Simulation summary

Formula, Symmetry, Method, Average volume per atom [Å³ per atom], lab value
LaCmAu2, Pmn2_1, DFT-r2SCAN, 26, -
AlO6ScY2, P2_1/c, DFT-r2SCAN, 11, -
Li7O2, P21/m, DFT-r2SCAN, 12, -
AlLaO6SrTc, Pmma, DFT-r2SCAN, 12, -
AlGe3MoV, C2, DFT-r2SCAN, 15, -
LuRu2Si2, I4/mmm, DFT-r2SCAN, 16, volume 16.06 Å³/atom (diffraction)
CoMg2Se3, Cmc2_1, DFT-r2SCAN, 25, -
O5Ti2Zr, Cmc2_1, r2SCAN+U, 13, -
GaMoSbSe5, C2, r2SCAN+rVV10, 25, -
AgCaCl4Cu, Pnma, DFT-r2SCAN, 24, -
Zr2Fe12P7, P-6, DFT-r2SCAN, 12, volume 12.00 Å³/atom (diffraction)
Ag2S3SnZn, P1, r2SCAN+rVV10, 21, -
In3GaBi4, P-43m, r2SCAN+rVV10, 36, -
Ge3MoN4, P-6m2, DFT-r2SCAN, 14, -
Cr3TeSe2, Cmcm, r2SCAN+rVV10, 20, -
CrGa4N4V7, P-3m1, DFT-r2SCAN, 12, -
IrO5W, P-1, r2SCAN+rVV10, 11, -
AuMg2Zr, R-3, DFT-r2SCAN, 21, -
rh-diindium trioxide, -, DFT-r2SCAN, 13, volume 12.61 Å³/atom (diffraction)
LaNi3O12Sb2, P-3, DFT-r2SCAN, 11, -
O4SeTe, P2_1, r2SCAN+rVV10, 14, O4SeTe (P1): volume 15.14 Å³/atom (diffraction)
IrNi3O6, R3, r2SCAN+U, 10, -
LaCu2Au4, P212121, DFT-r2SCAN, 18, -
HfMn3N5Sr, Cmc2_1, DFT-r2SCAN, 13, -